Simulation summary

We ran r2SCAN on K2Te (Fm-3m) and found that its V/N is 45.7 Å^3/atom. Measurements on it find a volume of 45.15 Å³/atom (diffraction).

We ran PBE+U on EuCo8P5 (Pmmn) and found that its unit-cell parameter a is 3.538 angstrom, its lattice parameter b is 10.49 angstrom and its length of lattice vector c is 9.259 angstrom.

We ran r2SCAN+D4 on CaMgCl4 (C2/m) (-1% uniaxial strain along [010]) and found that its calculated bandgap is 5.78 eV.

We ran MACE-MPA-0 (machine-learned potential) on Fe2CoNi2 (I4mm) and found that its stiffness matrix element C44 is 119.6 GPa, its isotropic Poisson ratio (VRH) is 0.330, its isotropic aggregate V<sub>P</sub> is 5.466 km s⁻¹, its v<sub>t</sub> (polycrystal) is 2.754 km s⁻¹ and its Debye temperature from elastic wave velocities is 409.1 K.

We ran LDA on B2NP (R3m) and found that its bulk modulus K is 231 GPa.

When orthorhombic Br<sub>2</sub>CaIK (Pmma, No. 51) is calculated with PBE (remark: doubtful), the hole effective mass (harmonic mean over directions) is 1.051 mₑ.

We ran rSCAN on trigonal AlGaN<sub>2</sub> (P3m1, No. 156) and found that its calculated minimum vertical band gap is 3.386 eV.

When monoclinic Mo<sub>3</sub>O<sub>12</sub>W (Pm, No. 6) (+5.4% shear deformation between [100] and [001]) is calculated with HSEsol, the calculated minimum vertical band gap is 3.602 eV.

We ran SCAN on tetragonal LaNbO<sub>4</sub> (P-4m2, No. 115) and found that its heat of formation is -3.16 eV per atom.

We ran PBEsol on rhombohedral CdO<sub>2</sub>Zn (R3m, No. 160) ((0001)-plane biaxial strain: +1%) and found that its V/N is 13.8 Å^3/atom.

We ran PBE on monoclinic PS<sub>3</sub>Sn (Pc, No. 7) (remark: doubtful: it includes the strain energy of another functional's geometry) and found that its heat of formation is -0.35 eV per atom.

When tetragonal GeMoSi (I4mm, No. 107) (biaxially strained by +2% in the (001) plane, cell otherwise fixed) is calculated with LDA (remark: doubtful), the DOS within ~0.2 eV of E<sub>F</sub> is 0.131 states/eV per atom.

When trigonal BiGa<sub>3</sub>GeTe<sub>7</sub> (P3m1, No. 156) is calculated with LAK, the calculated bandgap is 0.00 eV.

When TiNbSi2 (Pmm2) is calculated with LDA, the DOS within ~0.2 eV of E<sub>F</sub> is 0.590 states/eV per atom and the ⟨v<sub>F</sub>⟩ is 4.548 10⁵ m/s.

When SrCaRu2O6 (Amm2) (+0.8% uniaxial strain along [001]) is calculated with PBEsol, the unit-cell parameter a is 7.288 angstrom, the lattice parameter b is 3.177 angstrom, the length of lattice vector c is 9.893 angstrom, the volumetric mass density is 6.175 g/cm3, the average nearest-neighbour interatomic distance is 2.069 angstrom and the minimum first-shell coordination distance d<sub>min</sub> of O is 1.933 angstrom.

We ran PBE on trigonal CaO<sub>8</sub>Sc<sub>2</sub>Si<sub>2</sub> (P-3c1, No. 165) and found that its volumetric mass density is 2.692 g/cm3, its average nearest-neighbour interatomic distance is 1.748 angstrom, its unit-cell parameter a is 5.378 angstrom, its length of lattice vector c is 15.47 angstrom and its mean distance d<sub>avg</sub> of the 4 nearest atoms from the Sc site is 1.998 angstrom.

When monoclinic Ge<sub>3</sub>Ni<sub>4</sub>Si (Pm, No. 6) ((100)-plane biaxial strain: +3%) is calculated with PBE (remark: doubtful), the strain energy is 13.06 meV per atom.

When orthorhombic Mo<sub>3</sub>S<sub>8</sub>W (Imm2, No. 44) ((010)-plane biaxial strain: -2%) is calculated with r2SCAN+D3(BJ), the largest S–ligand distance in the first coordination shell is 2.393 angstrom and the strain perpendicular to the (010) plane is 0.783 %.

When tetragonal AlGeSm (I4<sub>1</sub>md, No. 109) is calculated with PBE, the calculated bandgap is 0.00 eV.

We ran SCAN on monoclinic GeNiPtSi (P2<sub>1</sub>, No. 4) (-2.25% [100] uniaxial strain, lateral dimensions fixed) and found that its DOS within ~0.2 eV of E<sub>F</sub> is 0.420 states/eV per atom.

We ran PBEsol on trigonal Ga<sub>2</sub>NP (P3m1, No. 156) and found that its unit-cell parameter a is 3.504 angstrom, its length of lattice vector c is 5.845 angstrom, its volumetric mass density is 4.929 g/cm3 and its average nearest-neighbour interatomic distance is 2.065 angstrom.

When rhombohedral NaNbO<sub>3</sub> (R3m, No. 160) is calculated with PBEsol, the min. optical phonon freq. at Γ (imag. as negative) is 86.92 1/cm.

When orthorhombic BrRhS (Pmmn, No. 59) is calculated with rev-vdW-DF2, the V/N is 21.9 Å^3/atom.

When WC-type NNb (P-6m2, No. 187) ((0001)-plane biaxial strain: -3%) is calculated with LAK, the DOS within ~0.2 eV of E<sub>F</sub> is 0.053 states/eV per atom, the strain energy is 49.58 meV per atom and the avg. in-plane stress (+ = tension) is -24.81 GPa.